1. BaSrNBr [R3m]: GGA-PBE cell volume per atom 28.0 Å³/atom
2. LuGa3O6 [R3]: GGA-PBEsol (remark: doubtful: it includes the strain energy of another functional's geometry) E_f -2.37 eV/atom
3. LiCaBi [F-43m]: GGA-PBEsol electron effective mass m* 0.15 m0
4. LaCuOS [P4/nmm], uniaxial strain ∥ [110]: +3%, transverse dimensions constant: GGA-PBEsol mean nearest-neighbour (NN) spacing 2.376 Å, minimum first-shell distance around S 2.397 Å, largest S–ligand distance in the first coordination shell 2.397 Å
5. BN [F-43m]: GGA-PBE ⟨ε_∞⟩ 4.606 [observed: electronic permittivity = 4.5 (cubic, 300 K)]
6. CuBiSbCl [R3m], external pressure of 1 GPa: GGA-PBE (remark: doubtful) hole eff. mass (directional harmonic avg.) 0.201 m0
7. cobalt blue (CoAl2O4): r2SCAN meta-GGA (remark: not the ground state) calculated energy gap 2.27 eV [observed: CoAl2O4 (Fd-3m): band gap = 3.9 eV (powder, nanostructure, diffuse reflectance)]
8. K2PdF4 [I4/mmm], on the lattice of K2NiF4: GGA-PBE mean nearest-neighbour (NN) spacing 2.214 Å, average distance from the Pd site to its 6 nearest neighbors 2.092 Å
9. CdZn3Te4 [P3m1], +1.5% uniaxial strain along [0001]: GGA-PBE cell volume per atom 31.2 Å³/atom
10. Ti2SiO [Cmmm]: MACE-MPA-0 (machine-learned potential) (remark: doubtful: it relaxed to a cell whose proportions differ from the given one's by over 8%; without LO-TO splitting) maximum zone-center phonon frequency (no LO-TO splitting) 516 cm-1
11. tetragonal SnP, -3% equibiaxial strain in (001): GGA-PBE calculated energy gap 0.00 eV
12. KAlZr2O6 [Fm-3m]: MACE-MPA-0 (machine-learned potential) lowest q = 0 optical phonon frequency ν_opt (minus sign if imaginary) -252.8 cm-1
13. SbSBr [Pnma], with the lattice vectors of SbSI: r²SCAN+D3(BJ) electron effective mass m* 0.48 m0
14. Sn3Zr3P5N3 [P-6]: r2SCAN meta-GGA calculated energy gap 0.30 eV
15. InAlO3 [C2/m]: GGA-PBEsol cell volume per atom 10.9 Å³/atom
16. Na3SbO4 [P-43n]: r2SCAN meta-GGA hole eff. mass (directional harmonic avg.) 3.170 m0
17. LiAu2 [P6/mmm]: PBE+D3(BJ) electronic density of states near the Fermi level (within about 0.2 eV) 0.258 states/eV per atom, mean carrier speed at the Fermi energy 11.92 10⁵ m/s
18. BaH2 [Fm-3m]: PET-OMat-S (machine-learned potential) E_f -0.49 eV/atom [observed: BaH2 (Pnma): formation enthalpy = -42.7 kcal/mol (298 K)]
19. TaNbO5 [P2_1/m], +2.4% axial strain in the [010] direction: GGA-PBE cell volume per atom 14.4 Å³/atom
20. SiGeO2S2 [Cmmm]: GGA-PBE cell volume per atom 13.5 Å³/atom
21. La2Ru3Fe3Si4 [P2/m]: r2SCAN meta-GGA (remark: doubtful: it includes the strain energy of another functional's geometry) E_f -0.49 eV/atom
22. Sb2TiAlO6 [Pmm2], with the lattice vectors of Sb2TiFeO6: GGA-PBE electronic density of states near the Fermi level (within about 0.2 eV) 0.269 states/eV per atom, spin polarization around the Fermi energy 57.80 %, largest atomic spin magnetic moment 0.467 μ_B
23. MgY4ScIr2 [R-3m]: PET-OMat-S (machine-learned potential) (remark: without LO-TO splitting) maximum zone-center phonon frequency (no LO-TO splitting) 257 cm-1
24. PdAs2O6 [P-31m]: GGA-PBEsol mass per unit volume 6.175 g/cm³, mean nearest-neighbour (NN) spacing 1.896 Å, lattice constant a 4.881 Å, c 4.591 Å, average distance from the Pd site to its 6 nearest neighbors 2.194 Å [observed: a = 4.817 Å (5 K, neutron powder diffraction)]